DFT results

When Ga3AlN2As2 (space group R3m, No. 160) is calculated with r²SCAN, the formation enthalpy is -0.27 eV/atom.
When UMn2 (Fd-3m) is measured, the volume is 15.23 Å³/atom (diffraction). We ran LDA on the U-Mn compound UMn2 (space group Cmcm, No. 63) and found that its mean atomic volume is 13.3 Å^3/atom.
We ran PBEsol+DMFT on Sn3VS7Se (space group P3m1, No. 156) (-3% biaxial strain parallel to (0001)) and found that its calculated band-gap energy is 0.00 eV.
When the Fe-Pt-Ni compound Fe4PtNi (space group P6/mmm, No. 191) (-2% biaxial strain parallel to (0001)) is calculated with EAM (force field), the mean atomic volume is 11.0 Å^3/atom.
We ran r²SCAN on HfGeSi2O8 (space group P3, No. 143) (biaxially strained by +1.6% in the (0001) plane, cell otherwise fixed) and found that its effective mass of electrons is 0.62 m₀.
We ran r²SCAN on the Ti-Ag compound TiAg5 (space group P4/mmm, No. 123) and found that its mean atomic volume is 17.3 Å^3/atom.
We ran rev-vdW-DF2 on ordered SnS1.25Te0.75 (space group P3m1, No. 156) ([1-100] axis strained uniaxially by -1%) and found that its calculated band-gap energy is 0.00 eV.
We ran rev-vdW-DF2 on NiN4H6O4 (space group C2/m, No. 12) (external pressure of 2 GPa) (remark: doubtful) and found that its mh* (harmonic average over directions) is 7.963 m₀.
We ran vdW-DF3-opt1 on potassium gallium selenide (KGaSe2) (space group I-42d, No. 122) (at the lattice parameters of KInSe2) (remark: doubtful: it relaxed to a cell whose proportions differ from the given one's by over 8%) and found that its mh* (harmonic average over directions) is 0.544 m₀.
When KrF2 (space group Fm-3m) (at 4 GPa) is calculated with rVV10, the mean atomic volume is 16.9 Å^3/atom.
When Ba2SrZr2SnO9 (space group P-3m1) is calculated with SevenNet-0 (machine-learned potential), the elastic tensor component C44 is 88.26 GPa, the ν_VRH is 0.262, the speed of sound (longitudinal, polycrystalline) is 6.598 km/s, the transverse sound velocity vt of the polycrystalline aggregate is 3.744 km/s and the elastic Debye temperature θD is 503.4 K.
We ran HSE06 on the Sc-Zr compound ScZr5 (space group Cm, No. 8) and found that its calculated band-gap energy is 0.00 eV.